Calculated properties

formula & space group & case & theory & remark & result & measured \\
\hline
MgZnSe2 & P4/mmm & +4.5% shear strain between [110] and [001] & PBEsol & doubtful & D(E) averaged from about 0.2 eV below to about 0.2 eV above E$_{F}$ 0.107 states/eV per atom & - \\
C15 HfW$_{2}$ & Fd-3m, no. 227 & +3% uniaxial strain along [111] & SCAN & - & D(E) averaged from about 0.2 eV below to about 0.2 eV above E$_{F}$ 0.417 states/eV per atom & - \\
body-centered cubic K & - & - & r²SCAN & - & D(E) averaged from about 0.2 eV below to about 0.2 eV above E$_{F}$ 0.693 states/eV per atom; average electron speed at the Fermi level 9.139 10⁵ m/s; modulus of rigidity (Hill average) 1.32 GPa; VRH-averaged elastic modulus E 3.51 GPa; single-crystal elastic constant C11 4.06 GPa; single-crystal elastic constant C12 3.21 GPa & shear modulus 1.3 GPa (bcc), Young's modulus 3.5 GPa, C11 3.7 GPa (300 K), C12 3.14 GPa (A2, single crystal, 298 K, adiabatic) \\
Sc3TiO6 & P-62m & - & WC & - & D(E) averaged from about 0.2 eV below to about 0.2 eV above E$_{F}$ 0.478 states/eV per atom; spin polarization around the Fermi energy 52.98 %; largest single-site spin moment (m$_{max}$) 0.371 Bohr magnetons & - \\
HfSeTe & P-3m1, no. 164 & on the lattice of MoSeTe & PBE & - & D(E) averaged from about 0.2 eV below to about 0.2 eV above E$_{F}$ 0.762 states/eV per atom & - \\
ScInGe & F-43m, no. 216 & - & r²SCAN & - & D(E) averaged from about 0.2 eV below to about 0.2 eV above E$_{F}$ 0.884 states/eV per atom; average electron speed at the Fermi level 4.607 10⁵ m/s & - \\
cubic Laves phase Be$_{2}$Ta & - & - & r2SCAN+SOC & - & D(E) averaged from about 0.2 eV below to about 0.2 eV above E$_{F}$ 0.530 states/eV per atom & - \\
Fe$_{3}$Pt$_{2}$Co$_{3}$ & P-4m2, no. 115 & - & PBEsol & - & D(E) averaged from about 0.2 eV below to about 0.2 eV above E$_{F}$ 0.996 states/eV per atom; spin polarization around the Fermi energy -57.64 %; largest single-site spin moment (m$_{max}$) 2.710 Bohr magnetons & - \\
Zn5Ge & R32 & - & PBE+D3(BJ) & - & D(E) averaged from about 0.2 eV below to about 0.2 eV above E$_{F}$ 0.222 states/eV per atom & - \\
PtPd2Cd & C2/m & - & PBEsol & - & D(E) averaged from about 0.2 eV below to about 0.2 eV above E$_{F}$ 0.871 states/eV per atom; average electron speed at the Fermi level 3.276 10⁵ m/s & - \\
NbSnS$_{3}$Se & P3m1, no. 156 & - & PBE+rVV10L & - & D(E) averaged from about 0.2 eV below to about 0.2 eV above E$_{F}$ 0.371 states/eV per atom & - \\
WIrO$_{6}$ & P4/mmm, no. 123 & -1.2% uniaxial strain along [001] & PBEsol & - & D(E) averaged from about 0.2 eV below to about 0.2 eV above E$_{F}$ 0.381 states/eV per atom; strain energy 3.903 meV atom⁻¹; uniaxial stress (tension positive) -7.621 GPa & - \\
RuRh$_{2}$CoAl$_{4}$ & P4mm, no. 99 & -2.25% biaxial strain in the (001) plane & PBE & - & D(E) averaged from about 0.2 eV below to about 0.2 eV above E$_{F}$ 0.292 states/eV per atom; strain energy 14.91 meV atom⁻¹; average in-plane stress (tensile positive) -8.530 GPa & - \\
rutile VO$_{2}$ & - & +1% uniaxial strain along [100] & PBE & - & D(E) averaged from about 0.2 eV below to about 0.2 eV above E$_{F}$ 0.463 states/eV per atom; spin polarization around the Fermi energy 97.21 %; largest single-site spin moment (m$_{max}$) 1.175 Bohr magnetons & - \\
PdSn & P6$_{3}$/mmc, no. 194 & - & r²SCAN & - & D(E) averaged from about 0.2 eV below to about 0.2 eV above E$_{F}$ 0.462 states/eV per atom; average electron speed at the Fermi level 8.214 10⁵ m/s & - \\
GaB$_{2}$N$_{2}$P & Imm2, no. 44 & - & PBE & - & D(E) averaged from about 0.2 eV below to about 0.2 eV above E$_{F}$ 0.115 states/eV per atom & - \\
cubic ZrN & - & - & optB88-vdW & - & D(E) averaged from about 0.2 eV below to about 0.2 eV above E$_{F}$ 0.342 states/eV per atom; average electron speed at the Fermi level 10.03 10⁵ m/s; modulus of rigidity (Hill average) 144.7 GPa; VRH-averaged elastic modulus E 362.2 GPa; single-crystal elastic constant C11 523.0 GPa; single-crystal elastic constant C12 103.0 GPa & shear modulus 159 GPa (NaCl type), Young's modulus 510 GPa (fcc), C11 471 GPa (rock salt), C12 88 GPa (295 K, neutron scattering) \\
orthorhombic PtSi & - & +4.5% shear strain between [001] and [100] & r²SCAN & - & D(E) averaged from about 0.2 eV below to about 0.2 eV above E$_{F}$ 0.222 states/eV per atom & - \\
VNbCP & P-6m2, no. 187 & -1.6% biaxial strain in the (10-10) plane & PBE & - & D(E) averaged from about 0.2 eV below to about 0.2 eV above E$_{F}$ 0.382 states/eV per atom; strain energy 8.755 meV atom⁻¹; average in-plane stress (tensile positive) -7.297 GPa & - \\
YHf$_{2}$Zr & P-6m2, no. 187 & at 0.5 GPa & LAK & - & D(E) averaged from about 0.2 eV below to about 0.2 eV above E$_{F}$ 0.796 states/eV per atom; average electron speed at the Fermi level 3.130 10⁵ m/s & - \\
TaCrN2 & P3m1 & on the lattice of TaNbN2 & PBE & - & D(E) averaged from about 0.2 eV below to about 0.2 eV above E$_{F}$ 0.547 states/eV per atom; average electron speed at the Fermi level 3.022 10⁵ m/s; spin polarization around the Fermi energy 5.09 %; largest single-site spin moment (m$_{max}$) 2.159 Bohr magnetons & - \\
gamma-TiCu & P4/nmm, no. 129 & - & PBEsol & - & D(E) averaged from about 0.2 eV below to about 0.2 eV above E$_{F}$ 0.618 states/eV per atom; average electron speed at the Fermi level 3.678 10⁵ m/s & - \\
WS$_{3}$ & Pm-3m, no. 221 & - & LDA & - & D(E) averaged from about 0.2 eV below to about 0.2 eV above E$_{F}$ 0.635 states/eV per atom; average electron speed at the Fermi level 5.396 10⁵ m/s & - \\
Ag & - & - & PBE & - & D(E) averaged from about 0.2 eV below to about 0.2 eV above E$_{F}$ 0.275 states/eV per atom; average electron speed at the Fermi level 13.93 10⁵ m/s; modulus of rigidity (Hill average) 27.18 GPa; VRH-averaged elastic modulus E 74.18 GPa; single-crystal elastic constant C11 111.0 GPa; single-crystal elastic constant C12 81.73 GPa & shear modulus 30.3 GPa (293 K, isotropic aggregate), Young's modulus 82.7 GPa (fcc), C11 120 GPa (fcc, single crystal, 298 K), C12 93.4 GPa (fcc, 298 K) \\